Calculated properties

crystal; space group; case; expt.; theory; result
CuPdZn2; No. 225; -; -; r2SCAN, from the optical spectrum; free-carrier plasma energy 9.17 eV
Au2Cl8Pb; No. 97; -; -; DFT-HSE06; calculated smallest direct band-gap energy E_g,dir 2.45 eV
GeIrV; No. 62; spin polarisation off; -; DFT-r2SCAN; "density 12.11 g/cm³; cohesive energy per atom 5.57 eV atom⁻¹; total density of states (TDOS) at E_F 0.44 per eV per atom"
Cd2CoTaO6; R-3; temperature: 300; -; Boltzmann equation in PET-MAD, on a structure that the potential relaxed and DFT didn't; "MLIP-BTE ⟨κ_lat⟩ at room temperature 2.65 W m-1 K-1; MLIP-BTE lattice thermal conductivity κ_L in the best-conducting direction at room temperature 2.73 W m-1 K-1; LTC in the most thermally resistive direction at room temperature from the phonon Boltzmann equation with MLIP force constants 2.51 W m-1 K-1; κ_L anisotropy (max/min) at room temperature from the phonon BTE with an ML potential 1.09; average lattice thermal conductivity without isotope scattering at room temperature from the Boltzmann transport equation with a machine-learned interatomic potential 2.66 W m-1 K-1; average phonon linewidth as a percentage of frequency at room temperature from a BTE calculation with a machine learning potential (MLP) 4.1 %"
CdS4Tl2Zr; No. 15; -; -; DFT-r2SCAN; E_form -1.05 eV atom⁻¹
MoNaNbO6; No. 8; -; -; optB86b-vdW; net magnetization 0.00 μ_B/atom
CN4Sc2Ti3; No. 166; -; -; DFT-PBEsol; "electron-phonon-coupling-weighted log-average phonon energy 44.9 meV; λ_L (clean limit) 44 nm; clean-limit coherence length 1933 nm; product λ⟨ω²⟩ of EPC constant and mean square phonon frequency 972 meV²"
PtTe3Y4; No. 221; -; -; DFT-PBEsol; net magnetization 0.00 μ_B/atom
Br2Li4Se; No. 160; -; -; r2SCAN+rVV10; net magnetization 0.00 μ_B/atom
HLi3MoO5; No. 9; -; -; DFT-HSE06; calculated smallest direct band-gap energy E_g,dir 4.19 eV
Br2NbO; No. 3; gap: HSE06, wavelength: 589, thickness: 500; -; r2SCAN with independent particles and HSE06's gap, at long wavelengths; "long-wavelength refractive index (IPA) 2.27; Δn(ω→0) in the IPA 0.393"
BTeZr2; No. 194; -; -; DFT-r2SCAN; net magnetization 0.00 μ_B/atom
Ag4I4PbS; No. 156; -; -; PBE0; calculated band gap E_g 2.58 eV
Cl2InTl; No. 225; temperature: 300; -; PET-OMAD, anharmonic (SCPH), static frequency at 300 K (on a structure that the potential relaxed and DFT didn't); lowest static optical phonon frequency at Γ (SCPH, ML potential, 300 K) 41 cm^-1
MoGaGe2; P42/mnm; -; -; DFT-r2SCAN; E_form -0.02 eV atom⁻¹
BePt4Zn2; No. 123; -; -; DFT-r2SCAN; "density 15.59 g/cm³; ΔE vs. competing phases 73 meV/atom; cohesive energy per atom 4.75 eV atom⁻¹; total density of states (TDOS) at E_F 0.27 per eV per atom"
Rb2GeTe2S; C2/m; -; -; r2SCAN+rVV10; net magnetization 0.00 μ_B/atom
MgPb3; No. 221; -; -; DFT-r2SCAN; calculated band gap E_g 0.00 eV
Mg2Ag2In; R3m; -; -; DFT-PBEsol; net magnetization 0.00 μ_B/atom
ClGa; No. 225; -; -; r2SCAN+D3; volume per atom 28.8 A^3/atom
BeF4Mg; No. 88; temperature: 300; -; Boltzmann equation in PET-MAD, on a structure that the potential relaxed and DFT didn't; "MLIP-BTE ⟨κ_lat⟩ at room temperature 3.45 W m-1 K-1; MLIP-BTE lattice thermal conductivity κ_L in the best-conducting direction at room temperature 4.16 W m-1 K-1; LTC in the most thermally resistive direction at room temperature from the phonon Boltzmann equation with MLIP force constants 2.04 W m-1 K-1; κ_L anisotropy (max/min) at room temperature from the phonon BTE with an ML potential 2.03; average lattice thermal conductivity without isotope scattering at room temperature from the Boltzmann transport equation with a machine-learned interatomic potential 3.46 W m-1 K-1; average phonon linewidth as a percentage of frequency at room temperature from a BTE calculation with a machine learning potential (MLP) 3.8 %"
C4O4Sr; No. 12; -; -; DFT-r2SCAN; calculated band gap E_g 2.98 eV
O4TiZr; No. 30; -; O4TiZr (Pbcn): refractive index 2.2 (film, at 500 nm); r2SCAN, of the electrons alone, at long wavelengths; "refractive index (RI) 2.333; birefringence magnitude 0.186"
Mg3Pd; P63/mmc; -; Mg3Pd (P63cm): volume 19.39 Å³/atom (293 K, diffraction); DFT-r2SCAN; volume per atom 19.4 A^3/atom
In3Mg; No. 139; -; -; DFT-r2SCAN; net magnetization 0.00 μ_B/atom
Ag4CuDyMg4; No. 99; -; -; DFT-PBEsol; "mean linear thermal expansion coefficient at room temperature (full QHA, PBEsol) 23.3 ×10⁻⁶ K⁻¹; fraction of the positive thermal expansion canceled by negative-Grüneisen modes at room temperature (PBEsol) 0.0 %; mismatch of mean α_L(300 K) with 21 × 10⁻⁶ K⁻¹ (DFT-PBEsol) 0.5 ×10⁻⁶ K⁻¹"
MgS; No. 186; -; "MgS (Fm-3m): cohesive energy 739 kJ/mol (heats of formation); MgS (cubic, Fm-3m): density 2.68 g/cm³ (theoretical density)"; DFT-r2SCAN; "density 2.06 g/cm³; ΔE vs. competing phases 27 meV/atom; cohesive energy per atom 3.98 eV atom⁻¹"
S2Sn3Ta; No. 160; -; -; optB86b-vdW; "density 7.22 g/cm³; total density of states (TDOS) at E_F 0.38 per eV per atom"
Mg2S3Se2Zr2; No. 164; -; -; DFT-r2SCAN; "fraction of incident solar radiation absorbed by a flat surface 68 %; −Re(ε)/Im(ε) at a wavelength of 633 nm 0.00; optical reflectivity at a wavelength of 633 nm 19 %"
CuS; No. 187; -; -; DFT-PBEsol; net magnetization 0.00 μ_B/atom
Li2MgSiO4; P21/c; -; volume 10.51 Å³/atom (diffraction); DFT-r2SCAN; volume per atom 10.4 A^3/atom
C3CaN6Na4; No. 229; -; -; DFT-r2SCAN; net magnetization 0.00 μ_B/atom